DFT (PBE) run on CuSi₂Zr (P4/nmm) finished: mean atomic volume = 15.6 Å^3/atom
r2SCAN+D4 run on Ag₂I₄Zn (Fddd) finished: mean atomic volume = 35.2 Å^3/atom
DFT (r2SCAN) run on Ge₂SiV₄Zn (I4/mcm) finished: mean atomic volume = 13.8 Å^3/atom
r2SCAN+rVV10 run on AuKO₂ (Pmmm) finished: mean atomic volume = 15.4 Å^3/atom [expt.: volume 15.75 Å³/atom (diffraction)]
DFT (r2SCAN) run on Be4WO7 (P63mc) finished: mean atomic volume = 9.1 Å^3/atom
DFT (r2SCAN) run on BiBr₆Cs₂Na (Fm-3m) finished: mean atomic volume = 37.7 Å^3/atom
r2SCAN+rVV10 run on AlHKP (P3m1) finished: mean atomic volume = 19.9 Å^3/atom
r2SCAN+rVV10 run on BaCa₂O₆ (C2/c) finished: mean atomic volume = 13.8 Å^3/atom
DFT (PBE) run on KSi₅Th₄ (Cmcm) finished: mean atomic volume = 25.5 Å^3/atom
DFT (r2SCAN) run on Al₂C₃Zr₅ (R-3m) finished: mean atomic volume = 16.6 Å^3/atom
optB86b-vdW run on CdO₆Sb₂ (P-31m) finished: mean atomic volume = 13.0 Å^3/atom
DFT (r2SCAN) run on Au₂BaGe₄Th₃ (R-3m) finished: mean atomic volume = 26.6 Å^3/atom